Calculated properties

r2SCAN run on Mg4SSe3 (P-6m2) finished: wavenumber of the lowest-lying optical phonon at the Brillouin zone centre (negative if imaginary) = 71.92 1/cm, relative permittivity εr (electronic contribution, averaged over directions) = 4.482, static refractive index n(0) averaged over directions = 2.117, Δn (ne − no) = 0.150
PBEsol run on HfMoN2 (P-6m2) finished: wavenumber of the lowest-lying optical phonon at the Brillouin zone centre (negative if imaginary) = 95.41 1/cm
GFN1-xTB (tight binding) run on W2Mo2S7Se (Pm) (remark: doubtful: it relaxed to a cell whose proportions differ from the given one's by over 8%) finished: wavenumber of the lowest-lying optical phonon at the Brillouin zone centre (negative if imaginary) = 22.77 1/cm
GFN1-xTB (tight binding) run on NbW3S8 (P-6m2) finished: wavenumber of the lowest-lying optical phonon at the Brillouin zone centre (negative if imaginary) = 13.07 1/cm
PET-MAD-S 1.6 (machine-learned potential) run on WMoP3Bi (Cm) finished: wavenumber of the lowest-lying optical phonon at the Brillouin zone centre (negative if imaginary) = 97.18 1/cm
PBEsol run on ceria (cerium(IV) oxide) (Fm-3m), (001)-plane biaxial strain: +1%, cell clamped out of plane finished: wavenumber of the lowest-lying optical phonon at the Brillouin zone centre (negative if imaginary) = 263.2 1/cm, relative permittivity εr (electronic contribution, averaged over directions) = 7.909, static refractive index n(0) averaged over directions = 2.812 [measured: unstrained CeO2 (Fm-3m): electronic permittivity = 5.31 (single crystal, transmissivity and reflectivity), refractive index = 2.42 (at 589 nm)]
MACE-MPA-0 (machine-learned potential) run on KLaBiTaO6 (P4mm) finished: wavenumber of the lowest-lying optical phonon at the Brillouin zone centre (negative if imaginary) = -69.47 1/cm
PET-OMat-S (machine-learned potential) run on Al3P3As8 (P-6) finished: wavenumber of the lowest-lying optical phonon at the Brillouin zone centre (negative if imaginary) = -122.2 1/cm